DFT-HSE06 gives indium germanide (In5Ge) (space group No. 10) a volume per atom of 26 Å³ per atom.
HISS predicts that LuScAu2O6 (space group P2/m) has a theoretical smallest direct gap of 2.979 eV.
DFT-r2SCAN predicts that ZnInGe3 (space group Cm) has a bulk modulus B of 61 GPa.
DFT-r2SCAN gives tantalum vanadium carbide (TaV3C4) (space group No. 221) an electronic DOS in a window of about ±0.4 eV centered on the Fermi energy of 0.523 states/eV per atom, an ω_max(Γ) of the simulation cell of 746.9 1/cm and an energy relative to the composition-weighted average of TaC and VC in their Fm-3m forms of 44.59 meV atom⁻¹.
rev-vdW-DF2 gives MnFe2Pt (space group R-3m) (on the lattice of MnFe2Ni) (remark: doubtful) an electronic DOS in a window of about ±0.2 eV centered on the Fermi energy of 1.277 states/eV per atom, an average band velocity magnitude at E_F of 2.802 10⁵ m/s, a spin polarization around the Fermi energy of -0.11 % and a largest local spin magnetic moment μ_spin of 2.136 μB.
DFT-r2SCAN gives Na2LiRhCl6 (space group R3) (-0.8% uniaxial strain along [0001]) an average lateral strain of 0.125 %.
HLE16 predicts that Cs2AsNO6 (space group No. 25) has an ε_∞ (isotropic average) of 2.198 and an isotropically averaged refractive index n(λ → ∞) of 1.482.
DFT-HSE06 predicts that MgHg3SSe2Te (space group No. 8) ((100) plane strained biaxially by +2.4%, remaining dimensions unchanged) has a theoretical smallest direct gap of 0.639 eV, a ΔE vs. the undeformed cell of 11.22 meV atom⁻¹ and a mean in-plane stress σ_∥ (positive = tensile) of 2.470 GPa.
DFT-HSE06 predicts that lanthanum copper sulfide (LaCuS2) (space group No. 113) has a volume per atom of 23 Å³ per atom. As measured, LaCuS2 (P21/c) has a volume of 20.70 Å³/atom (diffraction).
DFT-PBEsol gives AgHg2ScSe3S (space group No. 8) (remark: without LO-TO splitting) an ω_max(Γ) of 332 1/cm.
DFT-HSE06 gives lithium telluride (Li2Te) (space group No. 129) an a-axis length of 4.269 Å, a lattice parameter c of 6.972 Å, a density of 3.699 g/cm3 and a mean NN distance of 2.756 Å. In the lab, Li2Te (fluorite, Fm-3m) shows a density of 3.39 g/cm³ (X-ray).
DFT-r2SCAN predicts that CaIrO3-type MgSiO3 has a minimum optical phonon frequency ω_min at the Γ point (imaginary modes negative) of 205.4 1/cm, an orientation-averaged phonon thermal conductivity at 300 K of 16.55 W m⁻¹ K⁻¹ and an isotropic average of the lattice thermal conductivity tensor at 300 K in the absence of isotopic disorder of 16.83 W m⁻¹ K⁻¹. Measurements on MgSiO3 (enstatite, Pbca) find a thermal conductivity of 4.5 W/(m K) (298 K, average of literature measurements, mostly 20-35 C).